PuCl3 in P63/m by PBEsol+SOC → total magnetic moment per atom 1.17 μB/atom
Sn4SO7 in R3 by r2SCAN meta-GGA → average volume per atom 12.1 A^3/atom
MgCuAs in I4_1md by DFT (PBEsol) → average volume per atom 17.6 A^3/atom; vs experiment: MgCuAs (P4/nmm): volume 16.31 Å³/atom (diffraction)
Sr2Au6In in Fm-3m by MS1 → average volume per atom 23.6 A^3/atom
Fe3Ir in P6_3/mmc, -1.5% biaxial strain in the (0001) plane by MACE-MPA-0 (machine-learned potential) → average volume per atom 12.1 A^3/atom
Pb5SnS6 in P2/m, at 3 GPa by PET-MAD-S 1.6 (machine-learned potential) → average volume per atom 25.2 A^3/atom
NbCu3Al in Cmcm, -0.75% uniaxial strain along [001] by HSE06 hybrid DFT → calculated E_gap 0.00 eV
sodium in Im-3m by DFT-LDA → calculated E_gap 0.00 eV; vs experiment: band gap 0 eV (bcc, a metal, no gap)
Ba4Ge2N4Br2ICl in P1 by MACE-MPA-0 (machine-learned potential) → heat of formation -1.11 eV per atom
La2AlSi2 in Immm by HSE06 hybrid DFT → Θ_D (elastic) 372.8 K
fcc nickel, -1.5% uniaxial strain along [111] by MACE-MPA-0 (machine-learned potential) → strain energy E_s 2.647 meV/atom, uniaxial stress (+ tensile, − compressive) -5.204 GPa
Ge4SiC in P3m1 by SG4 → average volume per atom 18.2 A^3/atom
BaSrCl4 in P4/mmm by RPA@r2SCAN → heat of formation -2.89 eV per atom
SrPdSn3 in I4mm by HSE12 → average volume per atom 26.1 A^3/atom; vs experiment: volume 25.77 Å³/atom (diffraction)
Bi12HfO20 in I23, +1.2% biaxial strain in the (001) plane by r2SCAN meta-GGA → electron band mass 0.56 mₑ
Ba5Sb2OTe in P4/mmm by HSE06 hybrid DFT → average volume per atom 38.5 A^3/atom
TaS2 in R3m, at 6 GPa by HSE12s → DOS near E_F (about ±0.2 eV) 0.602 states/eV per atom, mean carrier speed at the Fermi energy 3.394 10⁵ m/s
chlorine in Cmce by HSE06+D3 → average volume per atom 31.5 A^3/atom; vs experiment: volume 29.12 Å³/atom (160 K, diffraction)
Zr3Fe2Co in P4/mmm by r2SCAN meta-GGA → DOS near E_F (about ±0.2 eV) 0.749 states/eV per atom, near-E_F spin polarization -19.85 %, maximum local spin moment 1.945 μB
Hf5Al in P-62m by DFT (PBEsol) → lowest q = 0 optical phonon frequency ν_opt (minus sign if imaginary) 82.59 cm⁻¹
Mg7MnO8 in P4/mmm, +1% uniaxial strain along [110] by HSE06 hybrid DFT → reflectance (589 nm) 6.162 %, index of refraction n for 589 nm light 1.660, extinction coefficient at 589 nm 0.000, index of refraction n for 193 nm light 1.876, extinction coefficient at 193 nm 0.040
Ti5CuAl4 in P4/mmm by EAM (force field) → G_VRH 25.78 GPa, Young's modulus (Voigt–Reuss–Hill average) 69.56 GPa, elastic stiffness constant C11 134.2 GPa, elastic stiffness constant C12 44.73 GPa, elastic stiffness constant C13 64.96 GPa, elastic stiffness constant C33 83.66 GPa
PdAg2F5 in C2/m by SevenNet-l3i5 (machine-learned potential) → G_VRH 10.68 GPa, Young's modulus (Voigt–Reuss–Hill average) 29.55 GPa, ν_VRH 0.384, longitudinal wave velocity of the polycrystalline aggregate 3.153 km s⁻¹, speed of sound (shear waves, polycrystal) 1.371 km s⁻¹, Θ_D (elastic) 185.9 K
Sn2InN in R3m by SG4 → average volume per atom 20.1 A^3/atom
In6P4AsSb in P3m1, -3% biaxial strain in the (0001) plane, other dimensions held by DFT (PBEsol) → strain energy E_s 23.17 meV/atom, direction-averaged in-plane stress σ_ip (positive for tension) -4.812 GPa
BaSnCl4 in P4/mmm by SCAN → calculated E_gap 2.90 eV
HfZrSnS6 in R-3, on the lattice of HfTiSnS6 by HSE06 hybrid DFT → calculated smallest valence-to-conduction band gap at the same k-point 1.938 eV
TiMo4Al in C2/m, -1.5% uniaxial strain along [001] by DFT (PBEsol) → average volume per atom 15.2 A^3/atom
thallium(I) sulfide in P-3m1, on the lattice of Tl2Se by DFT (PBEsol) → DOS near E_F (about ±0.2 eV) 0.024 states/eV per atom, G_VRH 9.24 GPa, Young's modulus (Voigt–Reuss–Hill average) 23.22 GPa, elastic stiffness constant C11 35.74 GPa, elastic stiffness constant C12 12.48 GPa, elastic stiffness constant C13 11.79 GPa
MnCl2 in Cmc21 by r2SCAN+rVV10 → average volume per atom 22.5 A^3/atom
ScCu5 in F-43m by PET-MAD-S 1.6 (machine-learned potential) → bulk modulus K 114 GPa
IrCo6Ni5 in Cmmm, +1.5% uniaxial strain along [001] by PET-OMat-S (machine-learned potential) → average volume per atom 11.3 A^3/atom